Simulation summary

1. chalcopyrite MgSiAs₂: r2SCAN volume 23.4 Å³/atom
2. lanthanum cobalt arsenide LaCoAs [I4₁md, #109]: r2SCAN+rVV10 (remark: doubtful: a missing or small moment may come from starting with too little spin, or none) volume 20.1 Å³/atom
3. Cd₅ZnHg₆Se₄Te₈ [Fmm2, #42]: PBEsol volume 31.8 Å³/atom
4. Ag-Ru-Al-In compound AgRu₂Al₃In [Amm2, #38], under biaxial strain of +2.4% in the (001) plane: PBEsol volume 15.6 Å³/atom
5. chalcopyrite MgGeP₂, at 6 GPa: PET-MAD-S 1.6 (machine-learned potential) volume 20.5 Å³/atom
6. hafnium nitride Hf₄N [Cmce, #64], at 10 GPa: MACE-MPA-0 (machine-learned potential) volume 17.5 Å³/atom
7. Y2W [I4/mmm], at 4 GPa: HSE06 volume 24.9 Å³/atom
8. AlB₄N₅ [I4̄, #82]: PBEsol volume 6.7 Å³/atom
9. C₆H₈N₂O₂ [P2₁/c, #14], at 8 GPa: MACE-MPA-0+D3(BJ) (machine-learned potential) volume 7.3 Å³/atom; vs experiment: C6H8N2O2 (P21/c) at ambient pressure: volume 9.31 Å³/atom (293 K, diffraction)
10. C₂Si₃ [Imma, #74], at 4.5 GPa: r2SCAN volume 12.0 Å³/atom
11. Cr6SnP [Pm-3]: MS1 volume 12.1 Å³/atom
12. CuSbAs₂ [I4̄2d, #122], under biaxial strain of -1.5% in the (001) plane: SevenNet-0 (machine-learned potential) (remark: doubtful: it relaxed to a cell whose proportions differ from the given one's by over 8%) volume 24.8 Å³/atom
13. lithium zinc gallium oxide LiZn₂GaO₄ [I4̄2m, #121]: OFR2 volume 11.3 Å³/atom
14. trirutile Ta₂MgO₆, -3% uniaxial deformation along [110]: PBEsol volume 11.1 Å³/atom; vs experiment: unstrained Ta2MgO6 (P42/mnm): volume 11.38 Å³/atom (diffraction)
15. Ti-V-Rh compound TiVRh [P2/c, #13], at 5 GPa: r2SCAN volume 14.0 Å³/atom
16. Li-In compound LiIn₃ [Pm3̄m, #221]: PBEsol volume 22.4 Å³/atom
17. Sr3Ta2TiO9 [P-3m1], -2.4% uniaxial strain along [11-20]: HSE06 volume 12.6 Å³/atom
18. Ni₂Pd₂TiZr₂As₄ [Pm, #6], under biaxial strain of -3% in the (001) plane: PET-OMat-S+D3(BJ) (machine-learned potential) volume 15.7 Å³/atom
19. Mn-Pd compound MnPd [P4/mmm, #123]: PBEsol (remark: not the ground state) volume 14.4 Å³/atom; vs experiment: volume 14.84 Å³/atom (diffraction)
20. Al₆N₂P₃As [P3m1, #156], at 8 GPa: PBEsol volume 16.1 Å³/atom
21. WAl4 [I4/m]: HSE06 volume 15.2 Å³/atom
22. CdCa₂O₂I₂ [C2/m, #12]: LDA volume 22.1 Å³/atom
23. GaV₂C MAX phase, under biaxial strain of -1.2% in the (101̄0) plane: r2SCAN volume 11.6 Å³/atom
24. magnesium gallium nitride Mg₂GaN [R3̄m, #166]: PBEsol volume 15.4 Å³/atom
25. Co-In compound CoIn₆ [P4/mmm, #123], +2% uniaxial deformation along [100]: HSE06 volume 23.2 Å³/atom
26. magnesium zinc telluride MgZnTe₂ [Pm, #6]: PBEsol volume 30.6 Å³/atom
27. H₆SeSBr₂ [R3m, #160], under biaxial strain of +0.5% in the (0001) plane: rev-vdW-DF2 volume 15.7 Å³/atom
28. Al₄Pd₂CaSrSi₂ [C2, #5]: r2SCAN volume 19.1 Å³/atom
29. Mn-Co compound Mn₁₃Co₂ [C2/m, #12], at 5 GPa: PBEsol (remark: doubtful) volume 10.2 Å³/atom
30. RuCoPt2Al6 [P3m1]: SG4 volume 15.1 Å³/atom
31. Ga4Al4TeSe7 [P3m1], +0.75% biaxial strain in the (0001) plane: PET-MAD-S 1.6+D3(BJ) (machine-learned potential) volume 25.5 Å³/atom
32. Ta4VW [P4mm]: r2SCAN volume 16.9 Å³/atom